First-principles data

Pd (palladium), +0.75% biaxial strain in the (111) plane
functional: optB86b-vdW
density of states N(E) averaged over approximately E_F ± 0.2 eV: 2.261 states/eV per atom
avg. Fermi velocity v_F: 2.859 10⁵ m/s
free-carrier plasma energy averaged over all directions: 7.224 eV
in-plane Drude plasma frequency: 7.130 eV
Drude plasma frequency for light polarized along c: 7.408 eV
bulk resistivity × MFP, directional mean: 4.192 10⁻¹⁶ Ω m²
experiment: unstrained Pd (Fm-3m): plasma energy = 6.5 eV (crystalline, Drude fit), plasma energy = 5.67 eV (from infrared Drude fit, optical)

LiBSe2 (I-42d, tetragonal)
functional: PET-OMat-S+D3(BJ) (machine-learned potential)
enthalpy of formation: -0.58 eV atom⁻¹

AgHg2GaS4 (I-42m, tetragonal)
functional: GGA-PBEsol
volume: 23.1 Å3/atom

SrCa3O4 (Pm-3m)
functional: vdW-DF-C09
volume: 14.5 Å3/atom

Sb4AlNAs4 (I-4, tetragonal), -0.5% uniaxial strain along [110]
functional: PET-OMAD-S (machine-learned potential)
remark: doubtful: the cells may differ in a second way, such as a distortion that only some of them made, so their differences needn't come from the stated change
lowest zone-centre optic mode frequency (negative when imaginary): 51.99 cm-1

Ba3CuAg2O6 (C2/m)
functional: GGA-PBEsol
enthalpy of formation: -1.57 eV atom⁻¹

Ti4VPd3 (P4/mmm, tetragonal)
functional: HSE
volume: 15.3 Å3/atom

Sr2TaNbF14 (Pm, monoclinic)
functional: r²SCAN+D3(BJ)-ATM
enthalpy of formation: -3.79 eV atom⁻¹

BaPd2Ga (R-3m, rhombohedral)
functional: optB88-vdW
volume: 24.2 Å3/atom

FeMnO3 (R-3, rhombohedral)
functional: GGA-PBEsol
transverse elastic wave velocity in the polycrystal: 3.603 km/s
Θ_D (elastic): 570.2 K

ZnTe (zinc telluride), -1.2% uniaxial strain along [001]
functional: revTPSS
energy relative to the unstrained structure: 0.904 meV atom⁻¹
uniaxial normal stress (compression negative): -0.472 GPa

MnRuNiAl (F-43m, cubic), +1.5% uniaxial strain along [001]
functional: WC
total magnetic moment per atom: 0.99 μ_B/atom

TiMo2Pt2Al3 (P4mm, tetragonal)
functional: WC
density of states N(E) averaged over approximately E_F ± 0.2 eV: 0.553 states/eV per atom

fluorite-type PtSn2 (Fm-3m)
functional: GGA-PBEsol
lowest zone-centre optic mode frequency (negative when imaginary): 130.2 cm-1
electron-phonon interaction constant lambda: 0.347
electron mean free path (EMFP) at 300 K: 13.21 nm

gamma-TiCu (P4/nmm, tetragonal), -1.5% biaxial strain in the (110) plane
functional: optB88-vdW
volume: 14.0 Å3/atom
experiment: unstrained TiCu (P4/nmm): volume = 14.22 Å³/atom (diffraction)

MoP (P-6m2), +2.4% shear strain between [11-20] and [0001]
functional: MS1
density of states N(E) averaged over approximately E_F ± 0.2 eV: 0.370 states/eV per atom
avg. Fermi velocity v_F: 6.453 10⁵ m/s
energy relative to the unstrained structure: 4.627 meV atom⁻¹
shear stress: 4.332 GPa

ScWV4 (F-43m)
functional: HSE
computed bandgap energy: 0.00 eV

Sr2SnO4 (distrontium stannate) (P21/m, monoclinic), on the lattice of Sr2GeO4
functional: GGA-PBEsol
lowest zone-centre optic mode frequency (negative when imaginary): -121.2 cm-1
orientationally averaged electronic relative permittivity ε_r,∞: 3.702
long-wavelength refractive index n_∞ averaged over polarisation directions: 1.924

Mg2SeTe (P3m1)
functional: optB88-vdW
enthalpy of formation: -1.17 eV atom⁻¹

VGaRu2 (P4/mmm)
functional: HSE12s
Θ_D (elastic): 534.7 K

Hf2NbAlC4 (Pmmm, orthorhombic)
functional: r²SCAN
density of states N(E) averaged over approximately E_F ± 0.2 eV: 0.127 states/eV per atom

Br4I3Cl (Imm2)
functional: PET-OMAD-S+D3(BJ) (machine-learned potential)
Hill-averaged shear modulus G_H: 10.86 GPa
aggregate Young's modulus Y (VRH): 26.27 GPa
highest Γ-point phonon frequency of the simulation cell: 216.4 cm-1
energy of mixing ΔE_mix (reference states: BrCl and BrI, both in space group Cmcm): -8.421 meV atom⁻¹
Poisson's ratio (Hill): 0.209

BaCaAu2Zn2 (P-3m1, trigonal)
functional: GGA-PBEsol
elastic constant C33: 53.14 GPa
elastic constant C44: 13.06 GPa
Poisson's ratio (Hill): 0.369
polycrystalline longitudinal sound velocity: 2.970 km/s
transverse elastic wave velocity in the polycrystal: 1.352 km/s
Θ_D (elastic): 158.0 K

In2Ga5N7 (R3m, rhombohedral)
functional: MACE-MPA-0+D3(BJ) (machine-learned potential)
lowest zone-centre optic mode frequency (negative when imaginary): 42.61 cm-1